PbTi3O7 (P21/m) (+1.5% uniaxial strain along [010]) was studied in r²SCAN, where its lattice constant a equals 6.577 Å, its cell parameter along the b axis equals 3.871 Å, its unit-cell parameter c equals 10.70 Å, its mass density equals 5.694 g cm⁻³, its mean nearest-neighbour distance equals 1.918 Å and its shortest bond length from Ti to its first coordination sphere equals 1.771 Å. In the lab, unstrained PbTi3O7 (monoclinic, P21/m) shows a density of 5790 kg/m³.
Cu4Cd2Ge2SeSTe6 (Cm) (+1.5% biaxial strain in the (001) plane) was studied in PBEsol, where its lattice constant a equals 11.75 Å, its cell parameter along the b axis equals 8.613 Å, its unit-cell parameter c equals 8.368 Å, its mass density equals 5.888 g cm⁻³, its mean nearest-neighbour distance equals 2.465 Å and its shortest bond length from Se to its first coordination sphere equals 2.409 Å.
Sc₂TiNbGe₂ (P4̄m2, #115) (+3% equibiaxial strain in (001)) was studied in r²SCAN, where its lattice constant a equals 4.030 Å, its unit-cell parameter c equals 7.234 Å, its mass density equals 5.314 g cm⁻³, its mean nearest-neighbour distance equals 2.800 Å, its shortest bond length from Sc to its first coordination sphere equals 2.850 Å and its longest Sc–neighbour distance in the first coordination sphere equals 2.905 Å.
Zr₃NiO (Cmcm, #63) (-1% equibiaxial strain in (001)) was studied in r²SCAN, where its lattice constant a equals 3.302 Å, its cell parameter along the b axis equals 10.84 Å, its unit-cell parameter c equals 8.853 Å, its mass density equals 7.305 g cm⁻³, its mean nearest-neighbour distance equals 2.355 Å and its shortest bond length from Zr to its first coordination sphere equals 2.270 Å.
Within r²SCAN, Fe₆NiPtN₂ (I4/mmm, #139) is found to have a lattice constant a of 5.399 Å, a unit-cell parameter c of 7.632 Å, a mass density of 9.209 g cm⁻³ and a mean nearest-neighbour distance of 2.067 Å.
Within rev-vdW-DF2, arsenic(II) sulfide (AsS) (C2/c, #15) (P = 3 GPa) is found to have a lattice constant a of 9.609 Å, a cell parameter along the b axis of 8.419 Å, a unit-cell parameter c of 8.828 Å, a mass density of 4.103 g cm⁻³, a mean nearest-neighbour distance of 2.276 Å and a shortest bond length from As to its first coordination sphere of 2.271 Å. As measured, AsS (C2/c) has a = 9.958, b = 9.311, c = 8.867 Å (single crystal, single-crystal X-ray diffraction, on the paper's own axes). As measured, AsS (pararealgar, P21/c) at ambient pressure has a density of 3.5 g/cm³ (from X-ray cell).
Within r²SCAN, Ni3Au2AgSn2 (Amm2) is found to have a lattice constant a of 4.313 Å, a cell parameter along the b axis of 5.994 Å, a unit-cell parameter c of 9.884 Å, a mass density of 11.90 g cm⁻³ and a mean nearest-neighbour distance of 2.700 Å.
lithium metatantalate (LiTaO₃) (Pnma, #62) was studied in HSE06, where its lattice constant a equals 5.066 Å, its cell parameter along the b axis equals 8.705 Å, its unit-cell parameter c equals 4.694 Å, its mass density equals 7.568 g cm⁻³, its mean nearest-neighbour distance equals 1.928 Å and its shortest bond length from O to its first coordination sphere equals 1.901 Å. Measurements on LiTaO3 (R3c) find a density of 7.454 g/cm³.
Within r²SCAN, La₂Pd₂Tl (P4/mbm, #127) (P = 1.5 GPa) is found to have a lattice constant a of 7.954 Å, a unit-cell parameter c of 3.887 Å, a mass density of 9.385 g cm⁻³, a mean nearest-neighbour distance of 2.935 Å, a shortest bond length from Pd to its first coordination sphere of 2.820 Å and a longest Pd–neighbour distance in the first coordination sphere of 3.142 Å.
Within rev-vdW-DF2, P4SeO7 (P-1) is found to have a lattice constant a of 6.715 Å, a cell parameter along the b axis of 7.147 Å, a unit-cell parameter c of 8.163 Å, a mass density of 2.784 g cm⁻³ and a mean nearest-neighbour distance of 1.631 Å.
Within r²SCAN, Hf5TaAg2 (P-4m2) (+1.2% uniaxial strain along [001]) is found to have a lattice constant a of 5.419 Å, a unit-cell parameter c of 5.466 Å, a mass density of 13.34 g cm⁻³, a mean nearest-neighbour distance of 2.781 Å, a shortest bond length from Ta to its first coordination sphere of 2.733 Å and a longest Ta–neighbour distance in the first coordination sphere of 3.302 Å.
Within r²SCAN, B5AlP5As (P3m1) (-3% uniaxial strain along [11-20]) is found to have a lattice constant a of 3.297 Å, a unit-cell parameter c of 16.84 Å, a mass density of 3.315 g cm⁻³, a mean nearest-neighbour distance of 1.999 Å, a shortest bond length from Al to its first coordination sphere of 2.205 Å and a longest Al–neighbour distance in the first coordination sphere of 2.371 Å.
ScTe (P63/mmc) was studied in r²SCAN, where its lattice constant a equals 4.131 Å, its unit-cell parameter c equals 13.75 Å, its mass density equals 5.640 g cm⁻³, its mean nearest-neighbour distance equals 2.919 Å, its shortest bond length from Te to its first coordination sphere equals 2.898 Å and its longest Te–neighbour distance in the first coordination sphere equals 2.983 Å. Measurements on it find a = 4.097, c = 13.602 Å (293 K, diffraction). Measurements on ScTe (hexagonal, P63/mmc) find a density of 5.65 g/cm³ (298 K).
ordered Sn₀.₅Ge₀.₅Pb₂ (Cm, #8) (-2% uniaxial deformation along [010]) was studied in r²SCAN, where its lattice constant a equals 15.73 Å, its cell parameter along the b axis equals 4.606 Å, its unit-cell parameter c equals 6.812 Å, its mass density equals 7.611 g cm⁻³, its mean nearest-neighbour distance equals 2.780 Å and its shortest bond length from Sn to its first coordination sphere equals 2.655 Å.
Within HSE06, Ti₂P₂O₉ (P2₁/c, #14) (-1.6% uniaxial deformation along [010]) is found to have a lattice constant a of 5.171 Å, a cell parameter along the b axis of 10.96 Å, a unit-cell parameter c of 14.57 Å, a mass density of 2.528 g cm⁻³, a mean nearest-neighbour distance of 1.581 Å and a shortest bond length from Ti to its first coordination sphere of 1.699 Å.
Within r²SCAN, Ga3In4As4Sb3 (R3m) (at 6 GPa) is found to have a lattice constant a of 4.204 Å, a unit-cell parameter c of 72.05 Å, a mass density of 6.024 g cm⁻³, a mean nearest-neighbour distance of 2.496 Å, a shortest bond length from Sb to its first coordination sphere of 2.575 Å and a longest Sb–neighbour distance in the first coordination sphere of 2.748 Å.
Within r²SCAN+rVV10, C12H14MnN4O14 (P-1) is found to have a lattice constant a of 7.223 Å, a cell parameter along the b axis of 7.700 Å, a unit-cell parameter c of 8.368 Å, a mass density of 1.980 g cm⁻³, a mean nearest-neighbour distance of 1.163 Å and a shortest bond length from Mn to its first coordination sphere of 2.026 Å.
Within r²SCAN, Hf₄CrN₅ (R3̄m, #166) is found to have a lattice constant a of 3.159 Å, a unit-cell parameter c of 38.06 Å, a mass density of 12.66 g cm⁻³ and a mean nearest-neighbour distance of 2.210 Å.
Within HSE06, wurtzite GaAs (P63mc) (+1.5% biaxial strain in the (11-20) plane) is found to have a lattice constant a of 4.040 Å, a unit-cell parameter c of 6.692 Å, a mass density of 5.135 g cm⁻³, a mean nearest-neighbour distance of 2.466 Å, a shortest bond length from Ga to its first coordination sphere of 2.466 Å and a longest Ga–neighbour distance in the first coordination sphere of 2.496 Å. As measured, unstrained GaAs (P63mc) has a = 3.989, c = 6.564 Å (powder). As measured, unstrained GaAs (phase not stated) has a density of 5.34 g/cm³ (single crystal, 4 K).
Within HSE06, SiC₂N₄ (Pn3̄m, #224) (+1.2% equibiaxial strain in (111)) is found to have a lattice constant a of 6.627 Å, a mass density of 1.235 g cm⁻³, a mean nearest-neighbour distance of 1.267 Å, a shortest bond length from C to its first coordination sphere of 1.199 Å, a longest C–neighbour distance in the first coordination sphere of 1.199 Å and a relative change in the (111) interplanar spacing of -2.829 %.
YPo (Fm3̄m, #225) was studied in r²SCAN, where its lattice constant a equals 6.336 Å, its mass density equals 7.779 g cm⁻³ and its mean nearest-neighbour distance equals 3.168 Å. Experimentally, it has a = 6.251 Å (X-ray diffraction).
Within r²SCAN, Zr₂BN (Cmcm, #63) is found to have a lattice constant a of 3.370 Å, a cell parameter along the b axis of 19.08 Å, a unit-cell parameter c of 3.207 Å, a mass density of 6.679 g cm⁻³ and a mean nearest-neighbour distance of 2.121 Å.
Within r²SCAN, RhPdIn2 (P4/mmm) (started as P4/mmm (form 1)) is found to have a lattice constant a of 6.241 Å, a unit-cell parameter c of 6.959 Å, a mass density of 10.76 g cm⁻³, a mean nearest-neighbour distance of 2.802 Å and a shortest interatomic distance involving Rh of 2.796 Å.
ordered Mg₀.₅Cd₀.₅Te (Amm2, #38) (+2% uniaxial deformation along [010]) was studied in HSE06, where its lattice constant a equals 4.654 Å, its cell parameter along the b axis equals 9.509 Å, its unit-cell parameter c equals 12.85 Å, its mass density equals 4.578 g cm⁻³, its mean nearest-neighbour distance equals 2.817 Å and its shortest bond length from Te to its first coordination sphere equals 2.801 Å.